When V3MnN in Pm-3m is calculated with r²SCAN, the maximum on-site magnetic moment is 3.55 Bohr magnetons, the saturation magnetization is 0.07 T, the Fermi-level spin polarization magnitude is 41 % and the E(lowest non-FM order) − E(FM) is 5 meV per magnetic atom. We ran PBE on YSc5Ni2 in P2_1/m and found that its formation enthalpy is -0.27 eV/atom. When niobium pentaiodide (NbI5) in P-1 is calculated with r2SCAN+rVV10, the formation enthalpy is -0.53 eV/atom. Experimentally, NbI5 (phase not stated) has a formation enthalpy of -268.6 kJ/mol (298 K). When Rb2LiAlF6 in P-3m1 is calculated with HSE06, the calculated band-gap energy is 9.43 eV. We ran r2SCANh on LiAlP2 in P-42_1m and found that its volume is 18.5 Å^3/atom. We ran r²SCAN on WMo4N3 in P-6m2 and found that its incompressibility is 342 GPa. When Sr-122 (SrFe2As2) in I4/mmm is calculated with PBE, the volume is 18.9 Å^3/atom. When it is measured, the volume is 19.04 Å³/atom (diffraction). We ran r2SCAN+U on CoMn2F6 in P-31m and found that its net spin moment is 0.78 μB per atom. We ran r²SCAN on Ca2EuVO6 in R-3 and found that its calculated band-gap energy is 0.61 eV. When a (001)-oriented surface of Os2Al3 in I4/mmm is calculated with r²SCAN, the surface energy per unit area is 1.53 J m⁻². We ran r2SCAN fit to orders on MnFeCrS4 in Imma (transition: Curie) and found that its θCW (fit to energies of magnetic configurations) is -1246 K. We ran r²SCAN on BaCu6O8 in Cmmm and found that its calculated band-gap energy is 0.00 eV.